First-principles data

- C2GeSi (space group Ama2): rMS-RPBEl (remark: doubtful: it includes the strain energy of another functional's geometry) formation energy 0.84 eV per atom
- Ga2InSb3 (space group Cmc2_1): MACE-MPA-0 (machine-learned potential) formation energy -0.15 eV per atom
- molybdenum digermanide (MoGe2) (space group P6_222): RPA@r²SCAN formation energy -0.11 eV per atom
- Cu2In2S3Se3Sr2 (space group Cm): PET-OMat-S (machine-learned potential) formation energy -0.92 eV per atom
- TiCo (space group Pnma): SOGGA (remark: doubtful: it includes the strain energy of another functional's geometry) formation energy -0.37 eV per atom [expt.: TiCo (Pm-3m): formation enthalpy = -82.6 kJ/mol (298 K, direct synthesis calorimetry)]
- GeVY (space group P4/nmm): MACE-MPA-0 (machine-learned potential) formation energy -0.54 eV per atom
- Li5NBr2 (space group Immm): PBEsol formation energy -1.06 eV per atom
- Cu4NbRu (space group F-43m): r²SCAN+rVV10 formation energy -0.03 eV per atom